formula, space group, functional, result, expt.
NbOF2, "C2, monoclinic", r2SCAN+D4, D_calc 4.65 g/cc; E_compound − E_competing phases 149 meV/atom, -
Li2MgIn2, "P4/mbm, tetragonal", r²SCAN, heat of formation -0.23 eV atom⁻¹, -
Ba2YNbO6, Fm-3m, r²SCAN, highest Γ-point phonon frequency without LO–TO splitting 808 1/cm, "highest zone-centre phonon 806 cm⁻¹ (powder, Raman)"
SnSiF6, "P1, triclinic", r²SCAN, volume per atom 13.6 A^3/atom, -
RbSrCl3, Pnma, r2SCAN+rVV10, net magnetic moment μ 0.00 μB/atom, -
AgScP2S6, "P-31c, trigonal", "r2SCAN, of the electrons alone, at long wavelengths", optical birefringence 0.527; refr. index 2.465, -
Heusler LiAg2Sn, Fm-3m, r²SCAN, theoretical band gap 0.00 eV, -
K4Cu2Te5, "Imm2, orthorhombic", r²SCAN, net magnetic moment μ 0.00 μB/atom, -
LiMgTcSi, "P4/nmm, tetragonal", r²SCAN, heat of formation -0.18 eV atom⁻¹, -
Ni2CrO3, "Immm, orthorhombic", r2SCAN+U, theoretical direct gap Eg^dir 1.01 eV, -
cubic BaSnO3, Pm-3m, r²SCAN, bulk modulus B0 159 GPa, "bulk modulus 176 GPa (cubic perovskite, powder, 300 K, high-pressure synchrotron x-ray diffraction)"
YbCd2, "P6/mmm, hexagonal", r²SCAN, net magnetic moment μ 0.00 μB/atom, -
Ni4P11, "Cm, monoclinic", r²SCAN, net magnetic moment μ 0.00 μB/atom, -
LiRuRhGe, "F-43m, cubic", r²SCAN, volume per atom 12.6 A^3/atom, -
Pt4SeS3, "P-4m2, tetragonal", HSE06, theoretical band gap 1.57 eV, -
zinc-blende CdSe, -, r²SCAN, static dielectric constant ε0 10.1, "CdSe (hexagonal, P63mc): static permittivity 10.2"
Heusler TiMnCo2, -, r²SCAN, D_calc 7.33 g/cc; E_compound − E_competing phases -27 meV/atom; cohesive energy Ec 4.72 eV atom⁻¹; electronic density of states at the Fermi level N(EF) 0.36 per eV per atom, -
SrCaSi, Pnma, "r2SCAN, harmonic", strontium mean force constant ⟨F⟩ calculated with r2SCAN 51 N/m, -
TlIn5S8, "C2/m, monoclinic", r2SCAN+rVV10, D_calc 5.25 g/cc; E_compound − E_competing phases 5 meV/atom; cohesive energy Ec 3.63 eV atom⁻¹, -
1T-HfS2, P-3m1, r2SCAN+rVV10, static dielectric constant ε0 25.2, "static permittivity 23.1 (CdI2 type, in the basal plane, 298 K, from oscillator fit to reflectance, infrared reflectance)"
K2ZnO2, "I4/mmm, tetragonal", r²SCAN, heat of formation -1.45 eV atom⁻¹, -
V6CoGa4, "P4/mmm, tetragonal", LDA, volume per atom 13.3 A^3/atom, -
ScZr, P4/mmm, r²SCAN, Allen-Dynes logarithmic average frequency ωln calculated with the r2SCAN functional 12.9 meV; clean-limit London penetration depth (r2SCAN) 72 nm; clean-limit coherence length (r2SCAN) 46 nm; relative spread of the superconducting gap Δk across the Fermi surface in r2SCAN 44 %; electron–phonon coupling constant times mean square phonon energy in r2SCAN 170 meV²; thermodynamic critical magnetic field at 0 K 79 mT, -
P4O6, "P21/m, monoclinic", HSE06, theoretical direct gap Eg^dir 4.88 eV, -
NiIrBe3, "I4mm, tetragonal", r²SCAN, net magnetic moment μ 0.00 μB/atom, -
Na3Cu3OTe2, P31m, r²SCAN, static dielectric constant ε0 14.5, -
Li2MgGe, "Fm-3m, cubic", r²SCAN, volume per atom 15.6 A^3/atom, -
Si2OBr2, C2/m, r2SCAN+D4, D_calc 2.87 g/cc; E_compound − E_competing phases 166 meV/atom, -
Li2GeI4, "Imma, orthorhombic", HSE06, theoretical direct gap Eg^dir 3.26 eV; theoretical band-gap energy (incl. SOC) 2.78 eV, -
SrCaHg4, "P6/mmm, hexagonal", r²SCAN, heat of formation -0.55 eV atom⁻¹, -
TiSnO4, "Cmmm, orthorhombic", r²SCAN, net magnetic moment μ 0.00 μB/atom, -
Li2MgBi, "F-43m, cubic", r²SCAN, volume per atom 22.2 A^3/atom, -